When TiZrS$_4$ (space group P2/m) (+1.5% biaxial strain parallel to (100)) is calculated with r²SCAN+D3(BJ), the volume is 21.3 Å3/atom.
We ran MACE-MPA-0 (machine-learned potential) on SnCdMg$_2$Se$_4$ (space group Pmm2) and found that its Voigt–Reuss–Hill shear modulus is 27.46 GPa, its polycrystalline Young's modulus (Hill) is 70.68 GPa, its Voigt-Reuss-Hill Poisson ratio ν$_{VRH}$ is 0.287, its longitudinal wave speed c$_L$ in a polycrystal is 4.183 km s⁻¹, its polycrystalline shear wave velocity is 2.286 km s⁻¹ and its elastic Debye temperature θ$_D$ is 264.9 K.
When SnB$_2$VO$_6$ (space group R-3) (uniaxial [0001] strain of -2.4%) is calculated with OFR2, the largest local spin magnetic moment μ$_{spin}$ is 1.000 μ_B.
We ran MACE-MPA-0 (machine-learned potential) on NaSbTe$_2$ (space group C2/c) and found that its E$_{form}$ is -0.48 eV/atom.
When SrCa3Co2Ag2N2 (space group Fmmm) is calculated with SevenNet-0 (machine-learned potential), the B$_0$ is 65 GPa.
We ran PBEsol on MoNbSi$_2$C$_4$ (space group P3m1) (P3m1 configuration, 30% heteroatomic pairs) (remark: doubtful: the average over energy may be far from the value at the Fermi level itself, and can even change the other way) and found that its density of states N(E) averaged over approximately E$_F$ ± 0.4 eV is 0.439 states/eV per atom.
We ran PBEsol on BaSrCaFeO6 (space group P42/mmc) and found that its density of states N(E) averaged over approximately E$_F$ ± 0.4 eV is 0.490 states/eV per atom, its spin polarisation in the vicinity of the Fermi level is -43.48 % and its largest local spin magnetic moment μ$_{spin}$ is 2.209 μ_B.
We ran SevenNet-0 (machine-learned potential) on Ni$_7$Co (space group Fm-3m) and found that its E$_{form}$ is 0.02 eV/atom.
When SnGeSe$_2$ (space group R-3m) is calculated with r²SCAN, the volume is 24.6 Å3/atom.
We ran LDA on ZnLi$_3$Sc$_4$ (space group P4/mmm) (lattice fixed to that of Sc$_4$Pd$_3$Zn) and found that its density of states N(E) averaged over approximately E$_F$ ± 0.2 eV is 1.281 states/eV per atom.
When GaInY$_4$N$_2$ (space group P-6m2) is calculated with r²SCAN, the lowest zone-centre optic mode frequency (negative when imaginary) is 57.90 cm⁻¹.
We ran r²SCAN+rVV10 on PtFeHf$_2$Sb$_2$ (space group I-42d) (+2.4% biaxial strain parallel to (001)) and found that its conduction-band effective mass is 2.95 m₀.
We ran LAK on NbRuO4 (space group Cmmm) (remark: doubtful: it includes the strain energy of another functional's geometry) and found that its E$_{form}$ is -2.19 eV/atom.
When Ga$_6$AsBi$_5$ (space group C222) is calculated with r²SCAN, the density ρ is 7.028 g/cm^3, the average nearest-neighbour interatomic distance is 2.643 Å, the lattice parameter a is 6.235 Å, the b-axis lattice constant is 18.68 Å, the cell length c is 6.241 Å and the average Bi-site bond length (4 nearest neighbors) is 2.739 Å.
When InAlPBi (space group P3m1) is calculated with PBEsol, the volume is 28.4 Å3/atom.
When CrGa$_2$TeO$_8$ (space group Cmmm) (+1.2% biaxial strain parallel to (001)) is calculated with LDA+SOC, the net spin moment is 0.17 μB per atom.
When C$_5$H$_4$F$_2$OS$_2$ (space group C2/c) is calculated with HSE06+D3, the calculated lowest direct bandgap is 4.520 eV.
We ran r²SCAN on GeIrF$_6$ (space group P-3) (remark: doubtful: the cells may differ in a second way, such as a distortion that only some of them made, so their differences needn't come from the stated change) and found that its total energy with respect to the R-3-ordered phase is -63.88 meV/atom.
We ran B1WC on AlYGeO$_5$ (space group Pbam) and found that its calculated VBM–CBM gap is 5.62 eV.
When C$_6$HF$_5$O (space group Cc) (under uniaxial strain of -3% in the [100] direction, other dimensions fixed) is calculated with rVV10, the conduction-band effective mass is 0.64 m₀.
When CaLiGa3 (space group I-4m2) (-4.5% uniaxial strain along [100], other dimensions held) is calculated with HSE06, the calculated VBM–CBM gap is 0.00 eV.
We ran PET-OMAD-S (machine-learned potential) on Ga4NPAs2 (space group P-4m2) and found that its volume is 18.7 Å3/atom.
When Ir$_3$TiY$_2$ (space group P4/mmm) is calculated with PBEsol, the E$_{form}$ is -0.76 eV/atom.
When K2NbCl2Br4 (space group C2/m) (at 0.5 GPa) is calculated with r²SCAN, the density of states N(E) averaged over approximately E$_F$ ± 0.2 eV is 1.007 states/eV per atom.
When C16H28AgN2O2 (space group C2/c, No. 15) is calculated with vdW-DF (remark: doubtful: it includes the strain energy of another functional's geometry), the E$_{form}$ is -0.16 eV/atom.
When Al$_3$Rh$_2$ (space group P-3m1) is calculated with r²SCAN, the density of states N(E) averaged over approximately E$_F$ ± 0.2 eV is 0.550 states/eV per atom and the ΔE relative to I4/mmm is 46.88 meV/atom.
When CuSmO$_3$ (space group Pm-3m) is calculated with SevenNet-0 (machine-learned potential), the E$_{form}$ is -1.91 eV/atom.
We ran PBEsol+DMFT on Ti$_2$LiC (space group R-3m) and found that its largest long-lived d-shell local moment in the paramagnetic state is 0.146 μ_B, its maximum short-time (τ = 0) d-shell moment is 1.577 μ_B and its quasi-particle mass in units of the bare band mass is 1.139.
We ran PBEsol on ZnAg$_3$ (space group Fm-3m) (lattice fixed to that of Li$_3$Zn) and found that its calculated VBM–CBM gap is 0.00 eV.
When Ni9AuSn2 (space group P4/mmm) is calculated with r²SCAN, the density of states N(E) averaged over approximately E$_F$ ± 0.4 eV is 0.919 states/eV per atom, the spin polarisation in the vicinity of the Fermi level is -48.03 % and the largest local spin magnetic moment μ$_{spin}$ is 0.681 μ_B.
When Pd$_5$Ti$_3$ (space group P4/mmm) (uniaxial [100] strain of +1.2%) is calculated with HSE06, the calculated VBM–CBM gap is 0.00 eV.
We ran PET-OMAD-S (machine-learned potential) on AuCs$_3$Ge$_4$ (space group Pmmn) and found that its volume is 35.0 Å3/atom. Experiment gives it a volume of 35.69 Å³/atom (diffraction).